DFT results

## Ag2CuPSe4 (I-4)
PET-MAD-S 1.6 (machine-learned potential) results
elastic constant C44: 15.91 GPa
Poisson's ratio (Hill average): 0.391
longitudinal speed of sound in a polycrystal: 3.617 km/s
transverse speed of sound in a polycrystal: 1.534 km/s
elastic Debye temperature: 180.5 K

## L12 Fe3Ge, -0.8% biaxial strain in the (001) plane
PBEsol results
volume: 11.4 Å³/atom
experiment: unstrained Fe3Ge (P63/mmc): volume 12.21 Å³/atom (diffraction)

## ZnMgO2 (P-6m2), +3% biaxial strain in the (10-10) plane
DD-RSH-CAM results
computed band gap: 4.50 eV
experiment: Mg0.5Zn0.5O (alloy): band gap 4.5 eV (film, metastable solid solution)

## Pt3S2SeOTe2 (Cm)
PBEsol results
density of states within about 0.4 eV of the Fermi level: 0.236 states/eV per atom
shear modulus (Hill average): 32.52 GPa
Young's modulus (Hill average): 80.53 GPa
highest zone-centre vibration of the computed cell: 364.5 cm⁻¹
energy of mixing from Pt3S2Se2Te2 and Pt3S2O2Te2 in the Cm structure: 15.40 meV/atom
Poisson's ratio (Hill average): 0.238

## CuCoMo6 (Pm-3)
AM05+SOC results
remark: doubtful
largest spin moment on one atom: 0.554 μB

## InAuPt2 (P4/mmm)
HSE06 results
density of states within about 0.2 eV of the Fermi level: 0.159 states/eV per atom
mean Fermi velocity: 6.639 10⁵ m/s
shear modulus (Hill average): 67.34 GPa
Young's modulus (Hill average): 180.6 GPa
elastic constant C11: 251.4 GPa
elastic constant C12: 145.0 GPa

## InNaO2 (P63/mmc)
PBEsol results
static dielectric constant: 11.1

## antiperovskite Sr3PbO (Pm-3m), -2% biaxial strain in the (110) plane
vdW-DF2 results
remark: without LO-TO splitting
highest zone-center phonon frequency: 260 cm-1

## YCaS2 (P63/mmc)
PBEsol results
volume: 21.3 Å³/atom

## LaTaO4 (Cmc21)
HSE06 results
computed smallest direct gap: 5.180 eV

## Pt3CoSi8 (Pm-3m)
r2SCAN results
density: 8.011 g/cm³
mean distance to the nearest neighbour: 2.371 Å
lattice constant a: 5.647 Å
mean distance from Co to its 8 nearest neighbours: 2.334 Å
mean distance from Pt to its 8 nearest neighbours: 2.485 Å

## Nb2Pt (I4/mcm), +1.6% biaxial strain in the (001) plane, other dimensions held
MS-PBEl results
density of states within about 0.2 eV of the Fermi level: 0.847 states/eV per atom
energy relative to the unstrained cell: 13.61 meV/atom
mean in-plane stress, positive in tension: 7.897 GPa

## SnZr2GeO8 (Cmmm)
PET-OMAD-S (machine-learned potential) results
bulk modulus: 200 GPa

## BiAgLi2S4 (I-42m)
PBEsol results
lowest optical phonon at the zone centre (negative if imaginary): 48.86 cm⁻¹

## Ge4SSeTe2 (R3m)
PET-OMat-S (machine-learned potential) results
remark: doubtful: the cell is unstable against strain in DFT
elastic constant C11: 27.47 GPa
elastic constant C12: 65.90 GPa
elastic constant C13: 6.84 GPa
elastic constant C33: 20.17 GPa
elastic constant C44: 0.80 GPa

## In5P3As2 (Imm2)
GFN1-xTB (tight binding) results
lowest optical phonon at the zone centre (negative if imaginary): 34.19 cm⁻¹

## Hf2TiSiO8 (I-4m2), at 9 GPa
PBEsol+DMFT results
largest lasting moment of a d shell in the paramagnet: 0.000 μB
largest instantaneous moment of a d shell: 1.221 μB

## Ni4PdSc (F-43m), -1.5% uniaxial strain along [110]
SevenNet-0 (machine-learned potential) results
remark: without LO-TO splitting
highest zone-center phonon frequency: 336 cm-1

## Al2MgSe4 (R-3m)
r2SCAN+D3(BJ) results
volume: 23.7 Å³/atom

## HfZrPt4Ni2 (I4/mmm)
SG4 results
density of states within about 0.4 eV of the Fermi level: 0.324 states/eV per atom
highest zone-centre vibration of the computed cell: 223.6 cm⁻¹

## AlAgIrMg (F-43m), on the lattice of MgIrRhAl
rev-vdW-DF2 results
lowest optical phonon at the zone centre (negative if imaginary): 142.8 cm⁻¹

## fluorite-type NiSi2, +2.25% biaxial strain in the (110) plane
HISS results
volume: 13.1 Å³/atom
experiment: unstrained NiSi2 (Fm-3m): volume 13.17 Å³/atom (diffraction)

## Sr2AsPS6 (R3)
mBEEF results
hole mass (harmonic mean over directions): 1.438 m_e

## Pd2Ti (I4/mmm), +3% uniaxial strain along [100]
HSE06 results
volume: 15.1 Å³/atom